Simulation summary

According to a learned potential, quasi-harmonic to first order, on a structure that the potential relaxed and DFT didn't, SmVO4 (samarium vanadate) [I41/amd] has an average linear thermal expansion coefficient at 300 K (machine-learning potential) of 3.0 ×10⁻⁶ K⁻¹, a mean linear thermal expansion coefficient from 300 to 1000 K predicted by a machine-learning potential of 4.0 ×10⁻⁶ K⁻¹, a thermodynamic Grüneisen parameter at 300 K computed with a machine-learned interatomic potential of 0.52, a thermal pressure coefficient at 300 K from a machine-learning potential of 1.17 MPa/K, an a-axis CTE at 300 K (MLIP) of 1.0 ×10⁻⁶ K⁻¹ and a coefficient of thermal expansion in the b direction at 300 K calculated with a machine learning interatomic potential of 1.0 ×10⁻⁶ K⁻¹. Measurements on it find a linear thermal expansion coefficient of 5.77 10⁻⁶/K (303 to 1173 K, high-temperature powder XRD) and a linear thermal expansion coefficient of 3.52 10⁻⁶/K (powder, in the basal plane, 303 to 1173 K, high-temperature X-ray diffraction).